Calculated properties

| Compound | Symmetry | System | Theory | Remark | Result | lab value |
|---|---|---|---|---|---|---|
| CdZn3SeTe3 | R3m | under 8 GPa pressure | WC | - | calculated band gap 1.4 eV | - |
| GaAl2P2As | I-4m2 | - | HSE06 | - | calculated band gap 2.2 eV | - |
| NaAgTiF6 | P312 | - | PBEsol | - | elastic constant C33 31.58 GPa; elastic constant C44 8.06 GPa; Poisson's ratio (Hill average) 0.350; longitudinal speed of sound in a polycrystal 3.300 km/s; transverse speed of sound in a polycrystal 1.584 km/s; elastic Debye temperature 215.9 K | - |
| Ba2NiLi | R3m | - | HSE06 | - | lowest optical phonon at the zone centre (negative if imaginary) 43.51 cm⁻¹ | - |
| CsRbH2S2 | Pm | +1.5% biaxial strain in the (100) plane | r²SCAN | doubtful: the differences between the cells may be largely numerical noise or rounding; without LO-TO splitting | top optical phonon 2661 cm⁻¹ | - |
| In2Al5As4P3 | R3m | +0.5% biaxial strain in the (0001) plane | PBEsol | doubtful | mean electronic relative permittivity 9.883; long-wavelength refractive index (mean over directions) 3.144 | - |
| γ-HAlO2 | Cmc2_1 | - | r2SCAN+rVV10 | - | volume 8 Å³ per atom | volume = 8.16 Å³/atom (diffraction) |
| Mg3Zn5Ge4 | P-43m | - | r2SCAN-L | - | density of states within about 0.4 eV of the Fermi level 0.135 states/eV per atom | - |
| Pb2Sn2S3Se | R3m | - | PBEsol | - | energy of formation -0.5 eV per atom | - |
| SrSc2ZrO6 | P-3m1 | - | PBEsol | - | elastic constant C33 254.4 GPa; elastic constant C44 49.22 GPa; Poisson's ratio (Hill average) 0.347; longitudinal speed of sound in a polycrystal 6.972 km/s; transverse speed of sound in a polycrystal 3.372 km/s; elastic Debye temperature 474.1 K | - |
| Ti2Cd | I4/mmm | constrained to the Ti2Zn lattice | LDA+SOC | - | density of states within about 0.2 eV of the Fermi level 1.070 states/eV per atom; mean Fermi velocity 2.512 10⁵ m/s | - |
| rock-salt magnesium selenide | Fm-3m | -3% axial strain in the [111] direction | r²SCAN | - | volume 20 Å³ per atom | - |